Crystal, Space group, System, observed, Functional, Remark, E_vac − E_F [eV]
(010)-oriented PdTa₅ surface, #65, 13.5 Å film, -, BEEF-vdW, -, 4.86
AuMoV₂, -, "(100)-cut slab, about 9 Å thick (on the ordered crystal's own axes), with Ag for the outermost Au", -, r²SCAN, doubtful, 3.78
(100)-oriented WNbTaSi₆ surface, #42, 6.9 Å film, -, HSE03, -, 4.09
InCuAu₃, -, "(100)-cut slab, about 8 Å thick (on the ordered crystal's own axes), with Ga for the outermost In", -, HSE06, doubtful, 4.56
(110)-oriented AlPd₂Ti₂Sb surface, #122, 6.4 Å film, -, GGA-PBEsol, -, 4.19
Ni₂NbTe₂Se, #11, "freestanding sheet, 2 layers", -, r²SCAN+D3(BJ), -, 4.78
Sn₄AuPt₂, -, "(0001)-cut slab, about 9 Å thick (on the ordered crystal's own axes), with Si for the outermost Sn", -, r²SCAN, -, 4.83
(001)-oriented Pd₃V₂ surface, #63, 4.3 Å film, -, MS-B86bl, -, 4.54
(001)-oriented Cu₆Au₅Pt surface, #71, 5.9 Å film, -, r²SCAN+SOC, -, 4.93
(110)-oriented pyrite-type GeN₂ surface, -, 5.0 Å film, -, r²SCAN, -, 5.16
TaSiTe, #129, "freestanding sheet, 1 layer", -, LDA, -, 4.46
Ti2Rh4Ni2B, I4/mmm, "(101) surface, 17.7 Å film", -, vdW-DF2, -, 5.49
(110)-oriented IrRu surface, #141, 5.4 Å film, -, MS-PBEl, -, 4.74
CoTi₂, -, "(001)-cut slab, about 10 Å thick ({100} on the underlying cubic axes), with Zr for the outermost Ti", -, PBEsol+SOC, -, 4.04
(001)-oriented FeLuO₃ orthoferrite surface, -, 10.1 Å film, "FeLuO3 (hexagonal, P63cm): work function = 4.6 eV (film, (001) face, UPS)", GGA-PBEsol, doubtful, 4.24
Be2Hf, P6/mmm, "(11-20) surface, 7.5 Å film", -, MS0, -, 4.35
(100)-oriented Al₂Ni₂Y surface, #139, 6.0 Å film, -, LDA, -, 4.03
(010)-oriented delta-Bi₂Pt surface, -, 10.2 Å film, -, vdW-DF-cx, -, 4.10
(001)-oriented SnPt₄ surface, #74, 22.0 Å film, -, HSE06, -, 4.92
(101̄0)-oriented GaNiV surface, #194, 10.7 Å film, -, LDA, -, 5.22
(100)-oriented Ga₂In₂Mg₇ surface, #12, 6.8 Å film, -, r²SCAN, -, 3.86
(112̄0)-oriented MAX-phase AlHf₂C surface, -, 8.1 Å film, -, N12, -, 2.89
(0001)-oriented W₂Ta₅ surface, #166, 19.5 Å film, -, HISS, -, 3.72
In₆TeS₂Se₃, -, "chlorine on the selenium site (site 1 of 3) in a sheet, 16.7% Cl", -, r²SCAN, doubtful, 3.88